In the lab, Mn3GaN (Pm-3m) shows a = 3.898 Å (perovskite). When manganese gallium nitride (space group No. 221) is calculated with r²SCAN, the density is 6.502 g/cm³, the mean distance to the nearest neighbour is 2.160 Å, the lattice constant a is 3.989 Å and the mean distance from the Ga site to its 12 nearest neighbours is 2.821 Å.

Measurements on Ni3Sb (Pmmn) find a volume of 13.02 Å³/atom (diffraction). When Ni$_{3}$Sb (space group No. 194) is calculated with optPBE-vdW, the volume is 13 Å³/atom.

We ran PET-OMat-S (machine-learned potential) on ZrLaMg$_{6}$ (space group No. 123) and found that its bulk modulus is 41 GPa.

When ScCsTe$_{2}$ (space group No. 166) is calculated with PET-MAD-S 1.6 (machine-learned potential), the elastic constant C44 is 22.34 GPa, the Poisson's ratio (Hill average) is 0.235, the longitudinal speed of sound in a polycrystal is 3.440 km/s, the transverse speed of sound in a polycrystal is 2.024 km/s and the elastic Debye temperature is 202.0 K.